* Ge1 Nb6 Pb1 in No. 187: SevenNet-0 (machine-learned potential) mean atomic volume 18.5 Å³/atom
* In7 N4 P3 in No. 160: DFT-PBEsol mean atomic volume 19.3 Å³/atom
* Cd1 Hg2 S3 in No. 8: PET-MAD-S 1.6+D3(BJ) (machine-learned potential) mean atomic volume 25.5 Å³/atom
* Ag1 Sn1 Y1 in No. 189: DFT (r2SCAN) mean atomic volume 23.6 Å³/atom
* CrNbF6 in I4/mmm, +3% biaxial strain in the (001) plane: PBE+U mean atomic volume 18.8 Å³/atom; vs lab value: unstrained CrNbF6 (I4/mmm): volume 16.22 Å³/atom (293 K, diffraction)
* H2 O5 S1 Zn1 in No. 2, -1.2% equibiaxial strain in (100): PBEsol+D3(BJ) mean atomic volume 9.1 Å³/atom; vs lab value: unstrained H2 O5 S1 Zn1 (C2/c): volume 9.83 Å³/atom (diffraction)
* Ag1 Ga1 S1 Se1 in No. 24, -2% equibiaxial strain in (001): DFT-PBEsol mean atomic volume 22.5 Å³/atom
* KBiHf2O6 in Amm2, -1.5% biaxial strain in the (100) plane: DFT-PBEsol mean atomic volume 13.6 Å³/atom
* Al1 B1 P2 in No. 160: DFT-PBEsol mean atomic volume 15.8 Å³/atom
* SC16 gallium monoarsenide, at 2 GPa: Tersoff (force field) (remark: doubtful: the result may have an error that comes from the set-up or the analysis) mean atomic volume 20.0 Å³/atom; vs lab value: GaAs (F-43m) at ambient pressure: volume 22.59 Å³/atom (diffraction)
* AgCu2AuSn2 in I4mm, at 3 GPa: DFT-PBEsol mean atomic volume 17.3 Å³/atom
* Mn3 Pt2 Re3 in No. 38: DFT-PBEsol mean atomic volume 13.2 Å³/atom
* C2 Ge4 Si5 Sn1 in No. 8, uniaxially strained by +1.6% along [100]: GFN1-xTB (tight binding) mean atomic volume 19.1 Å³/atom
* H2 O3 Te1 in No. 1, at 10 GPa: DFT-PBEsol mean atomic volume 8.6 Å³/atom
* Ta2W2CN3 in Imm2, +1.2% uniaxial strain along [100]: DFT-PBEsol mean atomic volume 10.5 Å³/atom
* Li1 Rb1 S1 in No. 194: PET-OMAD-S+D3(BJ) (machine-learned potential) mean atomic volume 22.8 Å³/atom; vs lab value: Li1 Rb1 S1 (P4/nmm): volume 23.67 Å³/atom (diffraction)
* C5 Si1 in No. 156, -0.75% equibiaxial strain in (0001): non-SCC DFTB+LJ (tight binding) mean atomic volume 7.7 Å³/atom
* Mo2 S8 Ta1 W1 in No. 187: PBE+D3(BJ) mean atomic volume 17.7 Å³/atom
* spinel MgY2S4: DFT-PBEsol mean atomic volume 24.1 Å³/atom
* Hf2 O6 Ti1 in No. 21: DFT-PBEsol mean atomic volume 22.7 Å³/atom
* MgCu2-type ThRu2: DFT (r2SCAN) mean atomic volume 18.5 Å³/atom; vs lab value: volume 18.67 Å³/atom (diffraction)
* L10 CoPt: RPBE mean atomic volume 13.8 Å³/atom; vs lab value: volume 13.34 Å³/atom (diffraction)
* NbNiGe2Si2 in C2: DFT-PBE mean atomic volume 15.2 Å³/atom
* CuPt-ordered In0.5Ga0.5As, +2.4% equibiaxial strain in (0001): LAK mean atomic volume 28.0 Å³/atom